First-principles data

compound  symmetry  case  experimental value  functional  remark  result
Pb3SnS4  Pm  -  -  rVV10  -  theoretical gap between filled and empty levels 0.061 eV
SrMnRhGe2  I-4m2  (100) surface, 6.2 Å film  -  PBEsol+DMFT  -  largest lasting moment of a d shell in the paramagnet 3.448 μB; largest instantaneous moment of a d shell 3.598 μB
MgRhSi2  Cmcm  -  -  optB88-vdW  -  density of states within about 0.4 eV of the Fermi level 0.273 states/eV per atom
Ba2NiP  R3m  -  -  PBEsol+DMFT  -  largest lasting moment of a d shell in the paramagnet 0.066 μB; largest instantaneous moment of a d shell 0.909 μB
MgY2Au(110)  P4/mmm  12.9 Å film  -  mBEEF  -  work function 3.67 eV
ZnTe  P6422  Si_Zn defect, 16.7% Si  undoped ZnTe (F-43m): band gap = 2.26 eV (bulk)  GLLB-SC  -  theoretical widest gap near the Fermi level 0.975 eV; theoretical gap between filled and empty levels 0.975 eV
Cs2K2HgSb2  R-3m  (11-20) surface, 15.2 Å film  -  TM  -  ionization potential 2.82 eV
AuAlS2(010)  P2/c  3.5 Å film  -  PET-MAD-S 1.6 (machine-learned potential)  -  surface energy 0.12 J/m2
YScO3  R-3  (10-11) surface, 18.2 Å film  -  AM05  doubtful: it includes the strain energy of another functional's geometry  surface energy 1.68 J/m2
MgZr2Ti(110)  P4/mmm  4.3 Å film  -  PBEsol+DMFT  -  largest lasting moment of a d shell in the paramagnet 0.112 μB; largest instantaneous moment of a d shell 1.651 μB; mass enhancement of the quasiparticles 1.036
TiWNiCu  P4mm  -  -  DFT (LDA)  -  largest spin moment on one atom 0.000 μB
AgGeSeS2  C2/m  sheet, 2 layers  -  r2SCAN+D3(BJ)  -  cleavage energy 0.34 J/m2
CaPdAuAg  I-4m2  -  -  DFT-r2SCAN  -  lattice constant a 4.231 Å; lattice constant c 8.359 Å
MnPdS2  R-3m  (10-10) surface, 5.4 Å film  -  DFT-HSE06  -  density of states within about 0.2 eV of the Fermi level 0.202 states/eV per atom; spin polarisation near the Fermi level 21.00 %; largest spin moment on one atom 3.549 μB
ordered SnSe0.25S0.75  Cm  -  SnSe0.25S0.75 (alloy, orthorhombic, Pnma): smallest direct gap = 1.2 eV (film, UV-Vis transmission)  DFT (LDA)  -  theoretical band gap 0.29 eV
Nb3W5  Im-3m  neutral C_i defect, 32-atom cell  -  optB88-vdW  -  density of states within about 0.4 eV of the Fermi level 0.505 states/eV per atom
TiSiGe(001)  P2/c  6.3 Å film  -  DFT-r2SCAN  -  surface energy 1.56 J/m2
Au12AgZn3  P4/mmm  neutral Va_Au defect (site 2 of 5), 32-atom cell, from the pure elements  -  OFR2  doubtful: it includes the strain energy of another functional's geometry  formation energy 0.59 eV
Pt2Cu  I4/mmm  (001) surface, 11.2 Å film  -  SCAN+rVV10  -  theoretical band gap 0.00 eV
In8TeS2Se5  Pm  freestanding sheet, 2 layers  -  DFT (LDA)  doubtful  electron affinity 4.75 eV
hcp Au(11-20)  -  8.6 Å film  Au (fcc, Fm-3m): work function = 5.22 eV (293 K, photoelectric)  DFT-HSE06  doubtful: the k-mesh, or the interpolation on it, may be too coarse  work function 4.92 eV
Co4InO8(001)  F-43m  12.2 Å film  -  DFT-r2SCAN  doubtful: the run may have ended in a false, metastable or unconverged electronic or spin state  surface energy 0.88 J/m2
Sr2Ag2PBi(11-20)  P3m1  4.6 Å film  -  DFT-HSE06  -  electron affinity 2.43 eV
TiNb2As  P1  neutral Nb-on-As antisite, 32-atom cell, from the pure elements  -  r2SCAN+SOC  doubtful: it includes the strain energy of another functional's geometry  formation energy 3.86 eV
YZrAs  I4/mmm  -  -  DFT-HSE06  -  density of states within about 0.2 eV of the Fermi level 0.723 states/eV per atom
KMnTe2(100)  I-4m2  4.3 Å film  -  DFT-PBEsol  -  density of states within about 0.2 eV of the Fermi level 0.297 states/eV per atom; spin polarisation near the Fermi level 94.99 %; largest spin moment on one atom 3.729 μB
BaSrCrO4  P21/m  (010) surface, 11.5 Å film  -  DFT-HSE06  -  mean distance to the nearest neighbour 1.973 Å; distance between the film's outermost nuclei 10.92 Å; shortest distance between two atoms 1.730 Å
K2NiO2(110)  I4/mmm  8.3 Å film  -  LDA+U  -  ionization potential 4.32 eV
CuCoGaO4  Imma  Pb_Co defect, 1 in 4  -  PBEsol+DMFT  not the ground state  largest lasting moment of a d shell in the paramagnet 3.836 μB; largest instantaneous moment of a d shell 3.857 μB
SrCaMg8Ge6  I4/mmm  -  -  DFT-HSE06  -  theoretical band gap 0.00 eV
ZrSeTe  -  I_Se defect in a sheet, 1 in 12  -  DFT-HSE06  doubtful: it includes the strain energy of another functional's geometry  substitution energy 0.69 eV
Sc6SeS5(010)  C2/m  11.0 Å film  -  DFT-r2SCAN  -  mean distance to the nearest neighbour 2.520 Å; distance between the film's outermost nuclei 9.442 Å; shortest distance between two atoms 2.421 Å